Calculated properties

| formula | symmetry | system | expt. | method | result |
|---|---|---|---|---|---|
| GeSiO4 | Cmmm | at 8 GPa | - | HSEsol | calculated smallest direct gap 5.586 eV |
| Cs3Li3P2 | R-3m | - | - | GW (G₀W₀@PBEsol) | calculated smallest direct gap 2.581 eV |
| Ga2TeSe | P-6m2 | - | GaTe0.5Se0.5 (alloy, monoclinic, C2/m): band gap 1.8 eV (nanostructure, photoluminescence) | DD-r2SCANH+SOC | calculated smallest direct gap 1.146 eV |
| Ga4Al2Sb3As3 | P-4m2 | - | - | GW (G₀W₀@r2SCAN) | calculated smallest direct gap 1.079 eV |
| Ag2GaInO4 | P-3m1 | - | - | r2SCAN+rVV10 | calculated smallest direct gap 1.669 eV |
| LaBiAl2O6 | R3 | +3% biaxial strain in the (0001) plane, other dimensions held | - | CAM-B3LYP+SOC | calculated smallest direct gap 6.916 eV |
| Bi2In2S5O | P1 | - | - | DD-PBE0 | calculated smallest direct gap 2.314 eV |
| Ba4SrTe5 | R-3m | +3.6% uniaxial strain along [0001] | - | B3PW91 | calculated smallest direct gap 3.190 eV |
| In3Ga2Al2N7 | I-4m2 | - | - | HSE06 | calculated smallest direct gap 1.857 eV |
| RbSrH2F | P4/mmm | on the lattice of RbCaH2F | - | r2SCAN | calculated smallest direct gap 2.816 eV |
| Li3BrICl | Cc | -1.5% biaxial strain in the (100) plane | - | r2SCANh | calculated smallest direct gap 5.652 eV |
| rhombohedral aluminum carbide | - | +1% uniaxial strain along [11-20] | - | RS-DDH | calculated smallest direct gap 2.856 eV |
| ZnCdSSe | Cm | at 1 GPa | Cd0.5Zn0.5S0.5Se0.5 (wurtzite, P63mc): band gap 2.43 eV (film, 300 K, optical transmission) | evGW@r2SCAN | calculated smallest direct gap 2.631 eV |
| RbTlO2 | R-3m | - | - | HSE06@PBE | calculated smallest direct gap 2.178 eV |
| CdHgZn2Te4 | P3m1 | - | - | HSE06 | calculated smallest direct gap 1.113 eV |
| YTlSSe | P-6m2 | -2.4% uniaxial strain along [0001] | - | LC-ωPBE | calculated smallest direct gap 7.304 eV; energy relative to the unstrained structure 3.640 meV per atom; uniaxial stress (tension positive) -1.754 GPa |
| YTlGeBr6 | P312 | - | - | LDA | calculated smallest direct gap 3.165 eV |
| CdHfN2 | R-3m | on the lattice of ZnHfN2 | - | SOGGA | calculated smallest direct gap 1.726 eV |
| Mg4ZnO5 | Immm | -3% biaxial strain in the (010) plane, other dimensions held | - | AK13 | calculated smallest direct gap 5.251 eV |
| K2ZnGeCl6 | R3 | +1.5% biaxial strain in the (10-10) plane | - | B3LYP | calculated smallest direct gap 5.259 eV; energy relative to the unstrained structure 0.535 meV per atom; mean biaxial stress (tension positive) 0.162 GPa |
| MgCd2HgTe4 | P-42m | at 4 GPa | - | r2SCAN | calculated smallest direct gap 1.307 eV |
| β-arsenic telluride | - | +0.8% biaxial strain in the (0001) plane | unstrained As2Te3 (monoclinic, C2/m): band gap 1.0 eV (0 K) | HSE06+D3(BJ) | calculated smallest direct gap 0.242 eV; energy relative to the unstrained structure 1.053 meV per atom; mean biaxial stress (tension positive) 0.806 GPa |
| CaTlSbBr2Cl4 | C2 | +3% uniaxial strain along [001], other dimensions held | - | PBEsol | calculated smallest direct gap 3.076 eV |
| Mg3ZnO4 | Pm-3m | +2% biaxial strain in the (001) plane, other dimensions held | - | revTPSS | calculated smallest direct gap 3.050 eV |